Computed values

When ordered ZnSe0.75Te0.25 [Pmm2, orthorhombic] (sheared by +3.6% between the [100] and [001] axes) is calculated with SOGGA11-X, the calculated minimum direct band gap is 3.886 eV.

Experiment gives unstrained BaO (NaCl type, Fm-3m) a smallest direct gap of 3.98 eV (single crystal, 2 K, direct gap at X point). We ran HSE06 hybrid DFT on NiAs-type BaO [P6_3/mmc, hexagonal] (uniaxial ε_[1-100] = +2.4%, ε⊥ = 0) and found that its calculated minimum direct band gap is 3.824 eV, its ΔE vs. the undeformed cell is 4.053 meV/atom and its longitudinal stress in uniaxial tension (+) or compression (−) is 2.587 GPa.

When BaSr3Mg2As4 [Cm] (on the lattice of BaSr3Mg2P4) is calculated with HSE06 hybrid DFT, the calculated minimum direct band gap is 1.863 eV.

When Mg2N3Ta [Cmc2_1, orthorhombic] is calculated with GW (G0W0@r2SCAN), the calculated minimum direct band gap is 4.695 eV.

We ran HSE06 hybrid DFT on LaPtSbO6 [P312] (+0.8% biaxial strain in the (0001) plane) and found that its calculated minimum direct band gap is 4.196 eV.

When La2PdZnO6 [R-3] is calculated with MN12-SX, the calculated minimum direct band gap is 3.741 eV.

We ran HISS on ZrHf2Se4Te2 [P3m1] (remark: doubtful) and found that its calculated minimum direct band gap is 1.193 eV.

In experiments on TeZn (P63mc), the band gap is 2.3 eV (nanostructure, micro-photoluminescence of single nanowires at room temperature). We ran MVS on hexagonal TeZn [P6_3mc, hexagonal] (pressure: 0.5 GPa) and found that its calculated minimum direct band gap is 2.842 eV.

Measurements on unstrained O3TiZn (R-3) find a band gap of 3.1 eV. We ran DFT (PBEsol) on ilmenite-type O3TiZn [R-3, rhombohedral] (biaxially strained by +1.2% in the (0001) plane) and found that its calculated minimum direct band gap is 3.091 eV.

When ordered InTe0.5S0.5 [Pmn2_1, orthorhombic] is calculated with DFT (PBEsol), the calculated minimum direct band gap is 1.011 eV.

Measurements on MgCl2 (R-3m) find a band gap of 9.2 eV. We ran r2SCANh on MgCl2 [P63mc] and found that its calculated minimum direct band gap is 7.170 eV.

In the lab, unstrained GaInO3 (β-Ga2O3 type, C2/m) shows a band gap of 3.3 eV (approximate). We ran MS-B86bl on GaInO3 [Cmc2_1, orthorhombic] (uniaxial strain ε = -0.75% along [100]) and found that its calculated minimum direct band gap is 2.065 eV.

We ran rev-vdW-DF2 on CdCl6CsTl [P312, trigonal] (biaxially strained by +0.75% in the (0001) plane) and found that its calculated minimum direct band gap is 2.135 eV.

When Cu2O3 [Fdd2] is calculated with AK13, the calculated minimum direct band gap is 0.468 eV.

When InS3Sc [Cmc2_1, orthorhombic] is calculated with DD-r2SCANH, the calculated minimum direct band gap is 3.156 eV.

In the lab, unstrained InSbSe3 (Pnma) shows a band gap of 0.92 eV (optical measurement). When InSbSe3 [Cmc2_1, orthorhombic] (uniaxial ε_[100] = +3%, ε⊥ = 0) is calculated with HSE06+D3(BJ), the calculated minimum direct band gap is 1.297 eV.